DFT results

According to HSE06+D3, AlGa<sub>3</sub>TeSe<sub>3</sub> (P3m1) has a theoretical lowest direct bandgap of 1.449 eV.
At the HSE06+D3(BJ) level, S (P2<sub>1</sub>/c) (biaxial ε<sub>∥</sub> = +1%, (010) plane) shows a theoretical lowest direct bandgap of 3.396 eV.
At the HSE06+D3 level, C<sub>6</sub>H<sub>4</sub>N<sub>2</sub>O<sub>4</sub> (P2<sub>1</sub>/c) (under 1.5 GPa pressure) shows a theoretical lowest direct bandgap of 3.398 eV.
As measured, GaTe0.5Se0.5 (alloy, monoclinic, C2/m) has a band gap of 1.8 eV (nanostructure, photoluminescence). At the HSE12s level, Ga<sub>2</sub>TeSe (P-3m1) (under 8 GPa pressure) shows a theoretical lowest direct bandgap of 1.406 eV.
At the DFT (LDA) level, Al<sub>2</sub>B<sub>6</sub>N<sub>5</sub>P<sub>3</sub> (P3m1) (uniaxially strained by -1% along [1-100]) (remark: doubtful: the gap is so narrow that the bands may be crossed or inverted) shows a theoretical lowest direct bandgap of 0.969 eV.
At the DFT-HSE06 level, MgAt<sub>2</sub> (I-42d) shows a theoretical lowest direct bandgap of 3.547 eV, a hole effective mass (harmonic mean over directions) of 0.822 m0, a G<sub>VRH</sub> of 3.02 GPa, a Hill-averaged Young's modulus of 7.44 GPa, an elastic stiffness coefficient c<sub>11</sub> of 7.82 GPa and an elastic stiffness coefficient c<sub>12</sub> of 0.70 GPa.
At the DFT-r2SCAN level, LiTiRhGe (lithium titanium rhodium germanide) (F-43m) (cell parameters taken from LiHfRhGe) shows a theoretical lowest direct bandgap of 1.659 eV.
According to DFT-PBEsol, KCsI<sub>2</sub>O<sub>6</sub> (Pm) has a theoretical lowest direct bandgap of 2.363 eV.
At the CAM-B3LYP level, C<sub>5</sub>H<sub>4</sub>N<sub>2</sub>O<sub>3</sub>S<sub>2</sub> (P-1) (biaxial ε<sub>∥</sub> = -3.6%, (001) plane) shows a theoretical lowest direct bandgap of 6.092 eV.
At the DFT-HSE06 level, TiPb<sub>2</sub>SiO<sub>6</sub> (P4/mmm) shows a theoretical lowest direct bandgap of 1.974 eV.
At the HSE06+D3(BJ) level, C<sub>2</sub>H<sub>9</sub>N<sub>11</sub>O<sub>8</sub> (C2/c) (under 1 GPa pressure) shows a theoretical lowest direct bandgap of 4.702 eV and a hole effective mass (harmonic mean over directions) of 3.886 m0.
At the DFT-HSE06 level, Zr4Au4AlGa3 (P-43m) (+3% uniaxial strain along [001]) shows a theoretical lowest direct bandgap of 0.816 eV, a median optical transition energy of 3.069 eV, an E(ε) − E(0) of 6.365 meV per atom and a stress along the uniaxial loading direction (positive for tension) of 3.295 GPa.
According to LAK, CsTl<sub>2</sub>NbTe<sub>4</sub> (cesium thallium niobium telluride) (I-42m) has a theoretical lowest direct bandgap of 1.960 eV.
According to B3LYP, Ge<sub>5</sub>C<sub>3</sub> (P-43m) has a theoretical lowest direct bandgap of 0.677 eV.
According to GW (G₀W₀@HSE06), BiAgCs<sub>2</sub>Cl<sub>6</sub> double perovskite has a theoretical lowest direct bandgap of 4.665 eV.
According to evGW@r2SCAN, Cs<sub>4</sub>Mg<sub>2</sub>SnSi (cesium magnesium tin silicide) (Amm2) has a theoretical lowest direct bandgap of 1.057 eV.